compound	symmetry	system	functional	result	experimental value
pyrochlore Lu2Ti2O7	Fd-3m	-	DFT-PBEsol	a-axis length 9.977 Å; density ρ 7.459 g/cc; average nearest-neighbor distance ⟨dNN⟩ 2.005 Å	a = 10.019 Å (cubic pyrochlore), density = 7290 kg/m³
HfNbNi2	P4/mmm	at 9 GPa	DFT-PBEsol	a-axis length 3.008 Å; lattice parameter c 6.211 Å; density ρ 11.49 g/cc; average nearest-neighbor distance ⟨dNN⟩ 2.624 Å; minimum first-shell distance around Ni 2.614 Å; longest Ni–X distance (X = first-shell neighbor) 3.173 Å	-
monoclinic GaAlO3	C2/m	-0.75% biaxial strain in the (001) plane	DFT-PBEsol	a-axis length 12.02 Å; b-axis lattice constant 2.977 Å; lattice parameter c 5.743 Å; density ρ 4.806 g/cc; average nearest-neighbor distance ⟨dNN⟩ 1.807 Å; minimum first-shell distance around Ga 1.937 Å	-
Ba2GdTl10In	Immm, no. 71	-	PBE+U	a-axis length 4.931 Å; b-axis lattice constant 12.69 Å; lattice parameter c 14.49 Å	-
orthorhombic indium monosulfide	-	-	DFT-PBEsol	a-axis length 4.385 Å; b-axis lattice constant 10.68 Å; lattice parameter c 3.950 Å; density ρ 5.277 g/cc; average nearest-neighbor distance ⟨dNN⟩ 2.516 Å	a = 4.451, b = 10.65, c = 3.946 Å (orthorhombic, single crystal, 275 K, single-crystal X-ray diffraction, on the paper's own axes), density = 5.18 g/cm³
MgGeO2I2	Pmm2, no. 25	-	PBE+D3(BJ)	a-axis length 3.512 Å; b-axis lattice constant 3.839 Å; lattice parameter c 9.231 Å; density ρ 5.108 g/cc; average nearest-neighbor distance ⟨dNN⟩ 2.270 Å	-
Ti2ZrMoC4	C2/m, no. 12	+2.25% biaxial strain in the (001) plane	DFT-r2SCAN	a-axis length 10.61 Å; b-axis lattice constant 3.206 Å; lattice parameter c 5.375 Å; density ρ 6.112 g/cc; average nearest-neighbor distance ⟨dNN⟩ 2.181 Å; minimum first-shell distance around C 2.146 Å	-
YSc2N3	P-3m1, no. 164	-	DFT-PBEsol	a-axis length 3.256 Å; lattice parameter c 15.95 Å; density ρ 5.008 g/cc; average nearest-neighbor distance ⟨dNN⟩ 2.287 Å; minimum first-shell distance around Y 2.366 Å; longest Y–X distance (X = first-shell neighbor) 2.366 Å	-
HfNiSi2	Pmm2, no. 25	at 5 GPa	DFT-PBEsol	a-axis length 3.698 Å; b-axis lattice constant 12.68 Å; lattice parameter c 4.779 Å; density ρ 8.694 g/cc; average nearest-neighbor distance ⟨dNN⟩ 2.414 Å; minimum first-shell distance around Si 2.308 Å	-
ordered Zr0.5Ti0.5O2	P-4m2, no. 115	at 3 GPa	DFT-PBEsol	a-axis length 3.469 Å; lattice parameter c 5.103 Å; density ρ 5.491 g/cc; average nearest-neighbor distance ⟨dNN⟩ 1.984 Å; minimum first-shell distance around Zr 2.013 Å; longest Zr–X distance (X = first-shell neighbor) 2.013 Å	Zr0.5Ti0.5O2 (orthorhombic, Pbcn) at ambient pressure: density = 5.15 g/cm³ (theoretical density from unit cell)
Al3P2As	P3m1, no. 156	+1% uniaxial strain along [0001]	DFT-PBEsol	a-axis length 3.909 Å; lattice parameter c 9.691 Å; density ρ 2.820 g/cc; average nearest-neighbor distance ⟨dNN⟩ 2.391 Å; minimum first-shell distance around P 2.381 Å; longest P–X distance (X = first-shell neighbor) 2.389 Å	-
Sr2HfRuO6	P4/mmm	-	DFT-PBE	a-axis length 5.730 Å; lattice parameter c 4.067 Å; density ρ 6.849 g/cc; average nearest-neighbor distance ⟨dNN⟩ 2.176 Å	-
Ba3ZrSn2O9	P4/mmm, no. 123	-1.2% biaxial strain in the (001) plane	DFT-PBE	a-axis length 4.153 Å; lattice parameter c 12.63 Å; density ρ 6.743 g/cc; average nearest-neighbor distance ⟨dNN⟩ 2.252 Å; minimum first-shell distance around Ba 2.937 Å; longest Ba–X distance (X = first-shell neighbor) 2.978 Å	-
Al4Se3S	P3m1	-	PBE+D3(BJ)	a-axis length 3.684 Å; lattice parameter c 16.12 Å; density ρ 3.303 g/cc; average nearest-neighbor distance ⟨dNN⟩ 2.418 Å; minimum first-shell distance around S 2.352 Å; longest S–X distance (X = first-shell neighbor) 2.352 Å	-
Ba2ZrTiO6	P4/mmm	+4.5% uniaxial strain along [001]	DFT (LDA)	a-axis length 4.018 Å; lattice parameter c 8.429 Å; density ρ 6.221 g/cc; average nearest-neighbor distance ⟨dNN⟩ 2.135 Å; minimum first-shell distance around Ti 1.827 Å; longest Ti–X distance (X = first-shell neighbor) 2.173 Å	-
LaGa2	P6/mmm, no. 191	-0.75% biaxial strain in the (0001) plane	DFT-PBEsol	a-axis length 4.263 Å; lattice parameter c 4.393 Å; density ρ 6.684 g/cc; average nearest-neighbor distance ⟨dNN⟩ 2.741 Å; minimum first-shell distance around La 3.299 Å; longest La–X distance (X = first-shell neighbor) 3.299 Å	unstrained LaGa2 (P6/mmm): a = 4.313, c = 4.415 Å (diffraction)
Ca5ZnO6	P-6m2, no. 187	+3% biaxial strain in the (0001) plane	DFT-r2SCAN	a-axis length 4.067 Å; lattice parameter c 13.78 Å; density ρ 3.043 g/cc; average nearest-neighbor distance ⟨dNN⟩ 2.236 Å; minimum first-shell distance around Zn 2.094 Å; longest Zn–X distance (X = first-shell neighbor) 2.348 Å	-
SrHgPBr	Pmm2, no. 25	+2% uniaxial strain along [010]	PBE+D3(BJ)	a-axis length 4.516 Å; b-axis lattice constant 6.036 Å; lattice parameter c 4.378 Å; density ρ 5.553 g/cc; average nearest-neighbor distance ⟨dNN⟩ 2.772 Å; minimum first-shell distance around Br 3.124 Å	-
Bi2Te2S	R-3m, no. 166	-	PBE+D3(BJ)	a-axis length 4.247 Å; lattice parameter c 29.39 Å; density ρ 7.652 g/cc; average nearest-neighbor distance ⟨dNN⟩ 3.010 Å	a = 4.238, c = 29.589 Å (tetradymite), density = 7.4 g/cm³ (tetradymite, specific gravity of mineral)
scandium tantalate	Pnc2, no. 30	+0.8% uniaxial strain along [001]	DFT-PBEsol	a-axis length 5.122 Å; b-axis lattice constant 4.751 Å; lattice parameter c 5.710 Å; density ρ 6.928 g/cc; average nearest-neighbor distance ⟨dNN⟩ 1.949 Å; minimum first-shell distance around O 1.914 Å	-
TlInAsBr	Fmmm, no. 69	-2% biaxial strain in the (100) plane	DFT-PBEsol	a-axis length 7.147 Å; b-axis lattice constant 10.61 Å; lattice parameter c 11.41 Å; density ρ 7.277 g/cc; average nearest-neighbor distance ⟨dNN⟩ 2.841 Å; minimum first-shell distance around As 2.653 Å	-
GeSi7C8	R3m	-3% uniaxial strain along [0001]	DFT-PBE	a-axis length 3.125 Å; lattice parameter c 59.30 Å; density ρ 3.629 g/cc; average nearest-neighbor distance ⟨dNN⟩ 1.867 Å; minimum first-shell distance around Ge 1.925 Å; longest Ge–X distance (X = first-shell neighbor) 1.959 Å	-
Hf3SnO8	P-4m2	-	DFT-PBEsol	a-axis length 3.556 Å; lattice parameter c 10.43 Å; density ρ 9.846 g/cc; average nearest-neighbor distance ⟨dNN⟩ 2.045 Å	-
titanium dioxide	P3221, no. 154	-	DFT-PBE	a-axis length 5.756 Å; lattice parameter c 6.324 Å; density ρ 2.192 g/cc; average nearest-neighbor distance ⟨dNN⟩ 1.822 Å	TiO2 (rutile, P42/mnm): density = 4.2 g/cm³
ordered Ge0.5Si2.5N4	I-4, no. 82	-	DFT-PBEsol	a-axis length 6.501 Å; lattice parameter c 6.548 Å; density ρ 3.901 g/cc; average nearest-neighbor distance ⟨dNN⟩ 1.750 Å; minimum first-shell distance around Ge 1.834 Å; longest Ge–X distance (X = first-shell neighbor) 1.834 Å	-
VTiCN	R3m	-	DFT-PBEsol	a-axis length 2.944 Å; lattice parameter c 14.49 Å; density ρ 5.714 g/cc; average nearest-neighbor distance ⟨dNN⟩ 2.070 Å	-
Co7PtPd6	P4/mmm, no. 123	at 12 GPa	DFT-PBEsol	a-axis length 2.592 Å; lattice parameter c 25.21 Å; density ρ 12.22 g/cc; average nearest-neighbor distance ⟨dNN⟩ 2.568 Å; minimum first-shell distance around Co 2.564 Å; longest Co–X distance (X = first-shell neighbor) 2.592 Å	-
ordered Sc0.5Al0.5N	C2/m, no. 12	-3% uniaxial strain along [001]	DFT-PBEsol	a-axis length 10.08 Å; b-axis lattice constant 3.046 Å; lattice parameter c 5.101 Å; density ρ 4.301 g/cc; average nearest-neighbor distance ⟨dNN⟩ 2.074 Å; minimum first-shell distance around N 2.049 Å	-
Eu6FeNiTl	Immm, no. 71	-	PBE+U	a-axis length 10.20 Å; b-axis lattice constant 10.60 Å; lattice parameter c 10.98 Å	-
Ti3Mo3Co7	R3m, no. 160	+0.75% biaxial strain in the (11-20) plane	DFT-r2SCAN	a-axis length 4.722 Å; lattice parameter c 25.59 Å; density ρ 8.562 g/cc; average nearest-neighbor distance ⟨dNN⟩ 2.462 Å; minimum first-shell distance around Ti 2.544 Å; longest Ti–X distance (X = first-shell neighbor) 2.889 Å	-
WTiO4	Cmmm, no. 65	+0.5% uniaxial strain along [001]	DFT-PBEsol	a-axis length 6.621 Å; b-axis lattice constant 6.848 Å; lattice parameter c 2.855 Å; density ρ 7.587 g/cc; average nearest-neighbor distance ⟨dNN⟩ 1.971 Å; minimum first-shell distance around Ti 1.967 Å	-
RuCo4Ni2	Cm, no. 8	-1.6% biaxial strain in the (010) plane	DFT-PBEsol	a-axis length 10.64 Å; b-axis lattice constant 2.511 Å; lattice parameter c 5.993 Å; density ρ 10.15 g/cc; average nearest-neighbor distance ⟨dNN⟩ 2.400 Å; minimum first-shell distance around Ru 2.445 Å	-